Computed values

Compound  Symmetry  Case  Method  Remark  Calculated bandgap energy [eV]  experiment
InAl2N3  Cmc21  -  r2SCANh  -  3.49  -
mullite-type Al₅O₆(BO₃)  -  -  B3LYP  -  7.05  -
NiAs-type magnesium telluride  P6₃/mmc, hexagonal  -  HSEsol  -  1.48  MgTe (F-43m): band gap 3.6 eV
tin(II) bromide  Pnma, orthorhombic  -  HSE06  -  3.11  band gap 3.4 eV
lanthanum oxysulfate  C2/c, monoclinic  -  HSE06  -  6.78  band gap 5.3 eV (monoclinic)
Tb₁₀In₃Bi₃  P6̄2m, hexagonal  -  r2SCAN+rVV10  4f levels left out  0.00  -
LiZn2InS4  I-42m  -  r2SCAN+rVV10  -  2.61  -
double perovskite Ca₂FeIrO₆  -  -  HSE06  -  1.30  -
wurtzite-stannite copper zinc germanium sulfide  Pmn2₁, orthorhombic  -  r2SCAN+rVV10  -  0.91  band gap 2.04 eV (orthorhombic)
Ti₃SnO₈  P2, monoclinic  -  DD-r2SCANH with spin-orbit coupling  -  4.36  -
Bi₄Ru₆O₁₉  R3, rhombohedral  NM calculation  r2SCAN  -  0.00  -
SrNdInO₄  I4mm, tetragonal  -  an optimally tuned hybrid  4f levels left out  4.84  -